When rock-salt scandium monosulphide is calculated with PET-OMAD-S (machine-learned potential), the longitudinal wave speed cL in a polycrystal is 6.976 km s⁻¹, the polycrystalline shear wave velocity is 3.941 km s⁻¹ and the Debye temperature ΘD from the average sound velocity is 507.3 K.
We ran GGA-PBEsol on trigonal trimagnesium diantimonide (-1.5% strain along [112̄0], no Poisson relaxation) (remark: without LO-TO splitting) and found that its highest optical phonon frequency at Γ is 250 1/cm.
When TiNbCN in I4₁md, tetragonal is calculated with DFT-LDA, the atomic volume is 10.2 Å³ per atom.
We ran MACE-MPA-0 (machine-learned potential) on RuCuNb₂ in P4/mmm, tetragonal and found that its lowest Γ-point phonon frequency excluding acoustic modes (imaginary reported as negative) is 67.43 1/cm.
We ran r²SCAN on TaMo₃ in Cmmm, orthorhombic and found that its density of states N(E) averaged over approximately EF ± 0.2 eV is 0.425 states/eV per atom and its average vF is 7.241 10⁵ m/s.
We ran PBEsol+D3 on ordered Mg₀.₅Cd₀.₅S in P4̄m2, tetragonal ((001)-plane biaxial strain: +1%) and found that its atomic volume is 23.1 Å³ per atom.
When cubic boron monoarsenide in F4̄3m, cubic is calculated with PET-OMAD-S (machine-learned potential), the atomic volume is 13.6 Å³ per atom. Experimentally, it has a volume of 13.63 Å³/atom (diffraction).
We ran GGA-PBEsol on ordered CdS₀.₅Se₀.₅ in P4̄m2, tetragonal (under uniaxial strain of -1% in the [001] direction) and found that its theoretical direct band gap is 0.703 eV.
When fcc aluminium (P = 6 GPa) is calculated with PET-OMAD-S (machine-learned potential), the incompressibility is 111 GPa. As measured, Al (Fm-3m) at ambient pressure has a bulk modulus of 75 GPa (pure, soft).
When zinc-blende ZnS (P = 7.5 GPa) is calculated with GW (G0W0@PBEsol), the theoretical direct band gap is 3.741 eV. Measurements on ZnS (zincblende, F-43m) at ambient pressure find a band gap of 3.54 eV (300 K, direct).
When B1 lanthanum monosulphide is calculated with DFT-LDA, the C44 is 22.98 GPa, the directionally averaged bare plasma frequency is 5.967 eV, the bulk resistivity × MFP, directional mean is 10.82 10⁻¹⁶ Ω m², the νH is 0.298, the longitudinal wave speed cL in a polycrystal is 5.131 km s⁻¹ and the polycrystalline shear wave velocity is 2.753 km s⁻¹.
When WRuCuAl5 in P4/mmm is calculated with GGA-PBEsol, the atomic volume is 14.0 Å³ per atom.
We ran GGA-PBEsol on fcc elemental lithium and found that its unit cell dimension a is 4.308 Å, its density ρ is 0.577 g cm⁻³, its ⟨dNN⟩ is 3.046 Å and its mean separation ⟨d⟩ between lithium and its 12 closest neighbors is 3.046 Å. In the lab, it shows a = 4.379 Å (β, fcc, low-temperature form) and a density of 0.5445 g/cm³ (ccp, 78 K).
We ran PET-OMAD-S (machine-learned potential) on beta-cristobalite silicon(IV) oxide in I4̄2d, tetragonal ((110)-plane biaxial strain: -4.5%) and found that its strain energy per atom is 15.36 meV/atom and its average in-plane stress (tensile positive) is -3.761 GPa.
When InAuAgSn in P3m1, trigonal is calculated with r²SCAN (remark: without LO-TO splitting), the highest optical phonon frequency at Γ is 162 1/cm.
We ran GGA-PBEsol on LaRuGa in P4/nmm, tetragonal and found that its density ρ is 7.765 g cm⁻³, its ⟨dNN⟩ is 2.686 Å, its unit cell dimension a is 4.441 Å, its lattice parameter c is 6.715 Å and its average Ga-site bond length (4 nearest neighbors) is 2.545 Å.
We ran PBE+D3(BJ) on hcp elemental tin (remark: doubtful) and found that its average vF is 12.47 10⁵ m/s.
When beta-NiZn in Pm3̄m, cubic is calculated with GGA-PBE, the density of states N(E) averaged over approximately EF ± 0.2 eV is 0.589 states/eV per atom and the average vF is 4.542 10⁵ m/s.
We ran PET-OMat-S (machine-learned potential) on CdBeSSe in P3m1 (remark: without LO-TO splitting) and found that its highest optical phonon frequency at Γ is 560 1/cm.
We ran GFN1-xTB (tight binding) on B₂NP in P3m1, trigonal (shear strain of +5.4% between the [112̄0] and [11̄00] directions) and found that its theoretical bandgap energy is 0.57 eV.
We ran GGA-PBEsol on titanium monoaluminide in P3̄m1, trigonal and found that its Debye temperature ΘD from the average sound velocity is 530.7 K.
We ran GW (G0W0@LDA) on zinc-blende InP in F-43m (+3% uniaxial strain along [001]) and found that its theoretical direct band gap is 1.131 eV. As measured, unstrained InP (cubic (-43m), F-43m) has a band gap of 1.35 eV.
We ran r2SCAN+D4 on ordered BeSe₀.₁₂₅S₀.₈₇₅ in F4̄3m, cubic (remark: doubtful: it includes the strain energy of another functional's geometry) and found that its energy relative to the composition-weighted average of BeSe and BeS in their F4̄3m forms is 8.013 meV/atom.
We ran GGA-PBE on 4H-metallic silver in P6₃/mmc, hexagonal (biaxially strained by -4.5% in the (0001) plane, cell otherwise fixed) and found that its density of states N(E) averaged over approximately EF ± 0.2 eV is 0.267 states/eV per atom, its average vF is 13.99 10⁵ m/s and its average in-plane stress (tensile positive) is -13.98 GPa.